First-principles data

[r²SCAN+D3(BJ)+SOC] BaCa4Cd (P4/mmm): volume = 40.1 A^3/atom
[rVV10] monoclinic Co3NCl2I (Pm) (remark: doubtful): volume = 18.8 A^3/atom
[PET-OMAD-S (machine-learned potential)] tetragonal Ga4As3Sb (P-4m2): volume = 24.1 A^3/atom
[MACE-MPA-0+D3(BJ) (machine-learned potential)] LaPtI (P-3m1), +1.5% biaxial strain in the (0001) plane: volume = 32.5 A^3/atom
[PET-OMat-S (machine-learned potential)] cubic Zr3N4: volume = 11.2 A^3/atom [measured: volume = 10.94 Å³/atom (diffraction)]
[DFT (r2SCAN)] Ta2TiSiC4 (P3m1): volume = 12.9 A^3/atom
[DFT-LDA] monoclinic Bi3SbO4F4 (Cm): volume = 14.1 A^3/atom
[mBEEF] cubic LaAg5 (F-43m): volume = 20.5 A^3/atom
[DFT (r2SCAN)] CuHg2BSe4 (I-4): volume = 22.4 A^3/atom
[DFT (PBEsol)] tetragonal ZrCo2Sb2 (I4/mmm): volume = 17.5 A^3/atom
[DFT (r2SCAN)] monoclinic Na2TlInBr4 (P2/m), -1.5% uniaxial deformation along [100]: volume = 31.2 A^3/atom
[GAM] rhombohedral Ga5AlP2As4 (R3), +3.6% uniaxial deformation along [1-100]: volume = 23.8 A^3/atom
[rMS-RPBEl] L12 NbRu3: volume = 14.5 A^3/atom
[rVV10] GeSe (Pmmn): volume = 24.3 A^3/atom [measured: GeSe (Pnma): volume = 22.91 Å³/atom (diffraction)]
[DFT-LDA] tetragonal CoPdPt2Ni4Ge2Si2 (I4mm): volume = 12.3 A^3/atom
[DFT-LDA] tetragonal YPtAuAg (I-4m2), -0.5% uniaxial deformation along [001]: volume = 17.7 A^3/atom